crystal & space group & case & theory & remark & result & lab value \\
\hline
wurtzite AlN & P63mc, no. 186 & -1% uniaxial strain parallel to [0001] & MEAM (force field) & without LO-TO splitting & highest optical phonon frequency at Γ 801 cm^-1 & AlN (F-43m): highest zone-centre phonon 646 cm⁻¹ (film, infrared spectroscopic ellipsometry) \\
AuAgSn & P4/nmm & - & DFT-PBEsol & - & atomic volume 19.8 A^3/atom & - \\
rhombohedral Ga5Al2NAs6 & R3m, no. 160 & - & PET-OMAD-S+D3(BJ) (machine-learned potential) & - & bulk elastic modulus 77 GPa & - \\
orthorhombic Sn3GeSi2 & Imm2, no. 44 & - & DFT-HSE06 & - & formation enthalpy 0.14 eV atom⁻¹ & - \\